Computed values

| Formula | Symmetry | Method | Orientation-averaged shear modulus G [GPa] | Isotropic Young's modulus [GPa] | Poisson coefficient ν in the isotropic approximation | Elastic stiffness constant C11 [GPa] | Elastic stiffness constant C12 [GPa] | Elastic stiffness constant C13 [GPa] | measured |
|---|---|---|---|---|---|---|---|---|---|
| Be₃Al₂Si₆O₁₈ | P6/mcc | r2SCAN+rVV10 | 78.6 | 207 | 0.316 | 314 | 134 | 126 | shear modulus 78.8 GPa (beryl, single crystal, 298 K), Poisson's ratio 0.306 (beryl, single crystal, 298 K, sample of density 2.724 g/cm3, Hill average from single-crystal elastic constants, ultrasonic pulse), C11 297.1 GPa (beryl, single crystal, 298 K, sea green beryl), C12 128.9 GPa (hexagonal, single crystal, 298 K), C13 118.5 GPa (hexagonal, single crystal, 298 K) |
| W | Im-3m | r2SCAN+D3 | 167 | 429 | 0.283 | 570 | 208 | 208 | shear modulus 150 GPa (approximate), Young's modulus 407 GPa (bcc, 298 K), Poisson's ratio 0.28 (wire), C11 501 GPa (bcc, single crystal, 298 K), C12 205 GPa (bcc) |
| B1 MgS | - | revTPSS | 55.1 | 133 | 0.211 | 150 | 40.5 | 40.5 | - |
| intermetallic CoPt₃ | Pm-3m | MS2 | 108 | 286 | 0.318 | 368 | 209 | 209 | C11 297 GPa (L12 ordered (Cu3Au type), single crystal, 300 K, inelastic neutron scattering) |
| Ir | - | HSE06 | 263 | 646 | 0.230 | 678 | 260 | 260 | shear modulus 209 GPa (fcc), Young's modulus 530 GPa (fcc, 298 K, annealed), Poisson's ratio 0.26, C11 599.47 GPa (single crystal, 298 K), C12 242 GPa (fcc, 298 K) |
| α-Mg₃Bi₂ | P-3m1 | RPBE | 13.1 | 34.9 | 0.329 | 56.2 | 29.2 | 18.2 | shear modulus 13.4 GPa (resonant ultrasound spectroscopy), Young's modulus 36 GPa (by resonant ultrasound spectroscopy) |
| delta-WC | - | AM05 | 299 | 724 | 0.209 | 744 | 251 | 191 | shear modulus 270 GPa (ceramic, typical value), Young's modulus 669 GPa (297 K), Poisson's ratio 0.194, C11 720 GPa (single crystal), C12 254 GPa (single crystal, ultrasonic pulse-echo), C13 267 GPa (single crystal) |
| monoclinic ZnWO₄ | - | r2SCANh | 56.7 | 152 | 0.345 | 250 | 113 | 128 | - |